- Cs₁₁TlBi₄O₁₂(12-32) surface [R3, no. 146]: r²SCAN surface formation energy 0.26 J m⁻²
- CdZn₃S₄ [I-42m, no. 121]: DD-r2SCANH with spin-orbit coupling calculated electronic band gap 3.46 eV; vs experiment: Cd0.25Zn0.75S (alloy, P63mc): band gap = 3.2 eV (film, optical absorption)
- Zr₂MoRe₂Os [Cmcm, no. 63]: r²SCAN mean formation energy of a set of vacancies 2.96 eV
- TiNiRh₂ [P4/mmm, no. 123]: r²SCAN (remark: the magnetic order is undecided) maximum local magnetic moment 0.28 Bohr magnetons, magnetisation μ0M 0.00 T, spin polarization ratio at the Fermi energy (absolute value) 0.00 %, FM stabilisation energy against the most favourable competing order -1 meV per magnetic atom
- MgTaAs2 [P63/mmc], (11-20) surface: r²SCAN surface formation energy 1.14 J m⁻²
- PbNdMgTaO₆ [R3, no. 146]: r²SCAN K0 123 GPa
- RbSnCl₃ [Pnma, no. 62]: PBEsol cell volume per atom 31.5 A^3/atom
- La₂NiCu₂(11-3) surface [C2/m, no. 12], no spin: r²SCAN surface formation energy 0.94 J m⁻²
- MoTeSe [R3m, no. 160]: HSE06 calculated direct band gap 1.73 eV
- Sc₆IrO₁₂ [R-3, no. 148]: HSE06 calculated electronic band gap 2.03 eV
- Ba2BiTaO6 [R-3]: r²SCAN STH binding energy 0.31 eV, depth of the in-gap state of the self-trapped hole 1.21 eV
- Co₇AuAs₁₆O₄₈ [C2/m, no. 12]: HSE06 (remark: the magnetic order is undecided) maximum local magnetic moment 2.69 Bohr magnetons, magnetisation μ0M 0.03 T, FM stabilisation energy against the most favourable competing order -7 meV per magnetic atom
- Ag₅Au₄Al [P4/m, no. 83]: r²SCAN K0 123 GPa
- Zn₂SiS₄ [Pnma, no. 62]: HSE06+D3 calculated direct band gap 3.84 eV, theoretical density 3.31 g/cm^3, energy above the convex hull of competing phases 71 meV per atom
- HgBe₄Te₅ [I-4m2, no. 119], H interstitial defect (Hᵢ): r2SCAN, against HSE06's band edges donor energy level below the bottom of the conduction band 1.25 eV, deepest defect level measured from the nearest band edge 0.66 eV, acceptor level position above Ev 0.66 eV, formation energy of H_i⁺ at the VBM 1.29 eV
- Nb2Sb3S4 [P21/m]: r2SCAN+D4 shear modulus 23 GPa, modulus of elasticity in tension 61 GPa
- Ra₂InSb₂F [P2₁2₁2₁, no. 19]: r2SCAN+rVV10 cell volume per atom 33.5 A^3/atom
- Gd₁₀Lu₃Sc₃O₂₄ [R3, no. 146]: r2SCAN+U, at the ground state's structure estimated depth of the Ce³⁺ 5d level below the conduction band edge 0.50 eV
- Ba2HfTe4 [Pbam], elements: Ba and Hf: r2SCAN+rVV10 minimum Ba/Hf site-exchange energy 0.74 eV
- SnWO₄(001) surface [P2₁/c, no. 14]: r²SCAN ionization energy 6.69 eV
- MoNi₁₄Si [Pmmm, no. 47]: r²SCAN theoretical density 9.04 g/cm^3, cohesive energy per atom 4.75 eV per atom, DOS at the Fermi level 1.021 per eV per atom
- Sc₂ZrTi₂N₅ [R-3m, no. 166]: PBEsol cell volume per atom 10.5 A^3/atom
- Na6MgScAl3SnO12 [C2], F on O's site: r2SCAN, against HSE06's band edges donor energy level below the bottom of the conduction band 0.89 eV, deepest defect level measured from the nearest band edge 0.89 eV
- coesite (SiO₂) [C2/c, no. 15]: HSE06 calculated direct band gap 7.90 eV; vs experiment: SiO2 (P42/mnm): optical gap = 8.75 eV (single crystal, 290 K, optical absorption threshold)